Computed values

[r²SCAN] BaFe2HfO6 (R32): magnetization M = 1.00 μ_B/atom
[revPBE] FeCoB (Pbcm), +1.5% uniaxial strain along [001]: magnetization M = 1.05 μ_B/atom
[MS2] VS2, isolated sheet: magnetization M = 0.33 μ_B/atom
[PBEsol] Ti2TaVO8 (Pmm2), [100]–[001] shear strain: +3%: magnetization M = 0.13 μ_B/atom
[PBE+U] Gd6Tl23B (Fm-3m): magnetization M = 1.52 μ_B/atom
[PBE] MnZnO2 (P3m1): magnetization M = 1.24 μ_B/atom
[LAK] CuCrO2 (C2/m): magnetization M = 0.00 μ_B/atom
[SCAN] MnCoSn (P63/mmc): magnetization M = 1.47 μ_B/atom [observed: saturation moment per atom = 0.7 μB (Ni2In type)]
[PBE+rVV10L+U] CdMnTi2O6 (R-3), 0% unlike-species pairs, R-3 ordering (remark: not the ground state): magnetization M = 0.50 μ_B/atom
[PBE] CrNi3 (R-3m) (remark: doubtful): magnetization M = 0.26 μ_B/atom
[LDA] MnAuSb (P4/nmm) (remark: not the ground state): magnetization M = 0.85 μ_B/atom
[WC] FeYAsS (P4/nmm), ferromagnetic configuration: magnetization M = 0.45 μ_B/atom
[revPBE] LiCoPO4 (Pnma): magnetization M = 0.43 μ_B/atom [observed: saturation moment per atom = 0.5143 μB (olivine, orthorhombic, along b, pulsed-field magnetization)]
[PBEsol] Ag2MnN2 (P-3m1): magnetization M = 0.48 μ_B/atom
[vdW-DF-cx] CoAgGa (P3m1), AFM stacking of FM (0001) layers: magnetization M = 0.00 μ_B/atom
[rev-vdW-DF2] VSnS4 (P-3m1), +1% [1-100] uniaxial strain: magnetization M = 0.17 μ_B/atom
[rVV10] CoNiSn2 (Pmm2), +2.4% uniaxial strain along [100], other dimensions held: magnetization M = 0.10 μ_B/atom
[r²SCAN] Rb2CuCoF6 (C2/m): magnetization M = 0.40 μ_B/atom
[PBE+U] Li2Ni3AlO6 (C2): magnetization M = 0.42 μ_B/atom
[HSE06] tetragonal PbVO3, AFM stacking of FM (001) layers: magnetization M = 0.00 μ_B/atom
[r²SCAN] tetrataenite (NiFe), (001)-plane biaxial strain: -1%: magnetization M = 1.74 μ_B/atom [observed: unstrained Fe0.5Ni0.5 (alloy, Fm-3m): saturation moment per atom = 1.65 μB (magnetisation)]
[PBE+D3(BJ)] VNbS2Se2 (P3m1), fixed MoNbS2Se2 cell: magnetization M = 0.15 μ_B/atom
[PBEsol] Fe3CoNi3 (Imm2): magnetization M = 1.56 μ_B/atom
[SCAN] TiOF (R-3m), (0001)-plane biaxial strain: -1%: magnetization M = 0.33 μ_B/atom